formula; space group; system; functional; remark; result; expt.
cubic SrTiO3; Pm-3m; -; MACE-MPA-0+D3(BJ) (machine-learned potential); -; incompressibility 180 GPa; bulk modulus = 179 GPa
CrReO4; P-43m, #215; -; PBEsol+U; -; maximum local spin moment 3.565 Bohr magnetons; CrReO4 (C2/m): ordered moment = 1.91 μB (for Cr, 2 K, neutron powder diffraction)
MgI2O6; P3, #143; freestanding sheet, layer count 1; PBE+D3(BJ); doubtful; electron affinity (EA) 5.84 eV; -
Sn2GeSSe5; Cm, #8; freestanding sheet, layer count 1; PET-OMat-S+D3(BJ) (machine-learned potential); -; energy of cleavage 0.35 J/m²; -
Hf2ZrSnO8; Immm, #71; -; PBEsol; -; "directionally averaged hole effective mass (harmonic mean) 1.888 m_e; energy of mixing ΔE_mix (reference states: HfSnO4 and HfZrO4, both in space group Cmmm) 16.07 meV atom⁻¹"; -
SiC; R3m, #160; (11-20) slab, d_slab = 7.7 Å; revPBE; -; theoretical E_g 0.00 eV; bulk SiC (6H, P63mc): band gap = 2.9 eV
GaAlNP; P3m1, #156; biaxially strained by -1% in the ordered crystal's own (0001) plane; LDA; -; "lattice constant a 3.420 Å; c 11.40 Å"; -
R8 Ge; -; substitutional silicon atom (site 1 of 2), 1 out of 32; GFN1-xTB (tight binding); -; density of electronic states g(E) within roughly 0.4 eV on either side of the Fermi level 0.145 states/eV per atom; -
AlPO4; I-4, #82; aluminum-site germanium, 1 out of 5; PBEsol; -; "lattice constant a 5.033 Å; c 7.435 Å; ⟨d_NN⟩ (dopant site, 4-fold coordination) 1.928 Å; ΔV/V (per-atom volumes) 0.222 %"; -
SrAlGeH; P3m1, #156; neutral strontium vacancy, supercell size: 36 atoms, reference: pure elements; SevenNet-l3i5+D3(BJ) (machine-learned potential); -; E_f 3.00 eV; -
ZrTiSe2Te2; -; selenium-site iodine (next to 2 Ti and 1 Zr) in a sheet, 8.33% I-doped; LDA; -; work function Φ 5.21 eV; -
InGa3Se3S; P3m1, #156; selenium-site arsenic (site 1 of 3), 1 out of 12; PBE+D3(BJ); -; energy of substitution 1.43 eV; -